* C6H18Br2N2Pd [C2/m]: r2SCAN+rVV10 atomic volume 10.0 Å3/atom
* niobium diarsenide [C2/m, no. 12], starting from the C2 structure: DFT (LDA) atomic volume 17.4 Å3/atom; vs expt.: volume = 18.01 Å³/atom (295 K, diffraction)
* Cd3Zn3S2Se4 [P3m1, no. 156]: N12 atomic volume 24.2 Å3/atom
* Ru4Cu [Immm, no. 71]: DFT (r2SCAN) atomic volume 13.3 Å3/atom
* Mg2CdBN3 [P63/mmc, no. 194]: DFT (r2SCAN) atomic volume 13.7 Å3/atom
* Fe6GaGe [P4/mmm], +1.5% biaxial strain in the (001) plane: DFT-PBEsol atomic volume 11.7 Å3/atom
* Mn2CoGe [P4/mmm, no. 123], biaxially strained by +3% in the (001) plane: HSE12 (remark: doubtful: it relaxed to a cell whose proportions differ from the given one's by over 8%) atomic volume 15.7 Å3/atom
* Ti6IrBi [Pm-3, no. 200], pressurized to 6 GPa: HSEsol+SOC atomic volume 15.8 Å3/atom
* U3ReO12 [Im-3m, no. 229]: DFT (r2SCAN) atomic volume 16.8 Å3/atom
* FePt2Ni [P2/m]: SevenNet-l3i5 (machine-learned potential) atomic volume 13.8 Å3/atom
* CH6F6N3Bi [R-3m, no. 166]: r2SCAN+D4 atomic volume 10.3 Å3/atom
* YSc2InC [P4/mmm, no. 123]: DFT (r2SCAN) atomic volume 20.5 Å3/atom